First-principles data

With PBE, we obtain for intermetallic ReNi$_4$Ir$_3$ in P$\bar{4}$m2 a compression modulus of 286 GPa.
Calculations on SrHgO2 in P2/c with r²SCAN yield a density of 7.09 g/cc, a formation energy ΔE$_{cp}$ relative to the most competing phases of 24 meV/atom and a cohesive energy of 3.81 eV/atom.
With DD-r2SCANH, we obtain for LiBF$_4$ in Cmcm an E$_g$^dir − E$_g$ (DD-r2SCANH) of 0.05 eV.
With r2SCAN+rVV10, we obtain for Ni3SiSe in P21/m a density of 7.04 g/cc, a formation energy ΔE$_{cp}$ relative to the most competing phases of 60 meV/atom, a cohesive energy of 4.86 eV/atom and an electronic density of states at the Fermi level N(E$_F$) of 0.63 per eV per atom.
With HSE06, we obtain for K$_3$(CO$_3$)F in R$\bar{3}$c a calculated energy gap of 5.9 eV.
Calculations on VS$_2$I$_2$ in P$\bar{1}$ with r2SCAN+rVV10 yield a density of 4.44 g/cc, a formation energy ΔE$_{cp}$ relative to the most competing phases of 44 meV/atom and a cohesive energy of 3.40 eV/atom.
Calculations on SrAuF in P4/nmm with r²SCAN yield a density of 8.09 g/cc and a cohesive energy of 4.46 eV/atom.
Calculations on rutile-type MnF$_2$ with HSE06 yield a calculated energy gap of 4.8 eV. Experimentally, it has a band gap of 9.0 eV (rutile).
With r²SCAN, we obtain for Ba3InCl3F6 in P63/m a calculated energy gap of 4.9 eV.
With r2SCAN+rVV10, we obtain for the cadmium manganese iron sulfide Cd$_2$Mn$_5$Fe$_2$S$_{10}$ in C2 a ferromagnetic stabilization energy relative to the lowest competing magnetic order of -303 meV per magnetic atom.
With r2SCAN+rVV10, we obtain for CsK4Br5 in I4/m a density of 3.04 g/cc, a formation energy ΔE$_{cp}$ relative to the most competing phases of 26 meV/atom and a cohesive energy of 3.16 eV/atom.
With PBE, we obtain for the tantalum platinum boride Ta$_4$PtB$_2$ in Cmmm a calculated energy gap of 0.0 eV.
With PBEsol, quasi-harmonic to first order, we obtain for monoclinic LiBO$_2$ an average linear thermal expansion coefficient at room temperature (PBEsol) of 17.7 ×10⁻⁶ K⁻¹, a GGA-PBEsol mean Grüneisen coefficient at room temperature of 0.60 and a PBEsol thermal pressure coefficient at room temperature of 1.55 MPa/K.
With PBE, we obtain for the potassium cobalt manganese sulfide K$_2$CoMn$_2$S$_4$ in C222 a maximum on-site magnetic moment of 3.56 μ_B, a magnetic polarization J of 0.00 T and an abs((N_↑ − N_↓)/(N_↑ + N_↓)) at E$_F$ of 0.0 %.
Calculations on K13Fe4O17 in P-1 with r2SCAN+U yield a maximum on-site magnetic moment of 2.33 μ_B.
With r²SCAN, we obtain for intermetallic Cs$_4$Mg$_4$Pb$_3$ in I4/mmm an enthalpy of formation of -0.2 eV/atom.
Calculations on the potassium indium sulfide KIn$_5$S$_8$ in C2/m with r²SCAN yield a density of 4.30 g/cc, a formation energy ΔE$_{cp}$ relative to the most competing phases of -2 meV/atom and a cohesive energy of 3.49 eV/atom.
Calculations on intermetallic Gd$_2$Cu$_7$ in Cmcm with PBE yield a density of 8.90 g/cc, a formation energy ΔE$_{cp}$ relative to the most competing phases of 11 meV/atom, a cohesive energy of 3.76 eV/atom and an electronic density of states at the Fermi level N(E$_F$) of 0.60 per eV per atom.
With r²SCAN, we obtain for the yttrium niobium nitride YNb$_4$N$_5$ in R$\bar{3}$m (spin-paired calculation) a density of 7.80 g/cc, a cohesive energy of 6.79 eV/atom and an electronic density of states at the Fermi level N(E$_F$) of 0.09 per eV per atom.
Calculations on the potassium sodium oxide K$_5$Na$_7$O$_6$ in P1 with r²SCAN yield a magnetization M of 0.0 Bohr magnetons per atom.
With PBE, we obtain for IrSbTe in Pca2$_1$ a magnetization M of 0.0 Bohr magnetons per atom.
Calculations on the beryllium indium sulfide BeIn$_2$S$_4$ in Fd$\bar{3}$m with a fit to the RPA's screening (on r2SCAN's bands) yield a screening parameter μ of 1.29 Å⁻¹.
Calculations on the lithium iron oxide Li$_4$Fe$_3$O$_8$ in C2 (element: Li) with the filling of voids (a learned potential's choice of filling) yield a lithium uptake in atoms per formula unit of 1.
With r2SCAN+U, we obtain for Nd2NiRuO6 in P2_1/c, monoclinic a density of 7.50 g/cc and a formation energy ΔE$_{cp}$ relative to the most competing phases of -8 meV/atom.
With r²SCAN, we obtain for the lutetium hafnium tantalum oxide LuHf$_2$TaO$_8$ in P2 an atomic volume of 12 Å3/atom.
With r2SCAN+U, we obtain for Mg5Co2O7 in C2/m a calculated energy gap of 3.3 eV.
With r2SCAN+rVV10, we obtain for the potassium chromium sulfide KCrS$_2$ in R$\bar{3}$m an atomic volume of 20 Å3/atom. In experiments on KCrS2 (R-3m), the volume is 19.99 Å³/atom (diffraction).
Calculations on Tl$_3$SbS$_3$ in R3m with r2SCAN+rVV10 yield an atomic volume of 28 Å3/atom.
With PBE, we obtain for Cs2AgRhCl6 in Fm-3m an atomic volume of 27 Å3/atom.
With r2SCAN+U, we obtain for the copper nickel oxide CuNiO$_2$ in C2/m a maximum on-site magnetic moment of 1.65 μ_B, a magnetic polarization J of 0.00 T and a ferromagnetic stabilization energy relative to the lowest competing magnetic order of -47 meV per magnetic atom.
Calculations on the thallium lanthanum selenide TlLaSe$_2$ in Amm2 with HSEsol yield a calculated E$_g$ (direct) of 1.03 eV, a density of 7.93 g/cc and a formation energy ΔE$_{cp}$ relative to the most competing phases of 74 meV/atom.
Calculations on orthorhombic ZnGeN$_2$ with r²SCAN yield a compression modulus of 186 GPa.